Computed values

With HSE06 hybrid DFT, we obtain for a neutral O monovacancy (site 7 of 8) in ζ-vanadium(V) oxide (42-atom supercell) (remark: doubtful: a hybrid seldom loses a moment, so this one has probably kept a false state from its start) a calculated widest gap near the Fermi level of 1.272 eV, a calculated gap between filled and empty levels of 0.941 eV, a net spin moment of the cell of 0.000 μB and a largest spin moment on one atom of 0.922 μB. Experimentally, undoped V2O5 (orthorhombic alpha-V2O5, Pmmn) has an optical gap of 2.47 eV (powder, UV-Vis absorption). With r2SCAN meta-GGA, we obtain for Hf2FeCu (Fm-3m) a lattice constant a of 6.382 Å, a density of 12.18 g/cm³, a mean distance to the nearest neighbour of 2.763 Å and a shortest distance between two atoms of 2.763 Å. With HSE06 hybrid DFT, we obtain for a (0001) thin film of cobalt sesquiselenide (Co2Se3) (around 10 angstroms thick, outermost cobalt swapped out for manganese) a magnetic moment of 0.40 μB/atom. Calculations on SnGe6 (P-1) with HISS+SOC yield a calculated widest gap near the Fermi level of 0.453 eV and a calculated gap between filled and empty levels of 0.453 eV.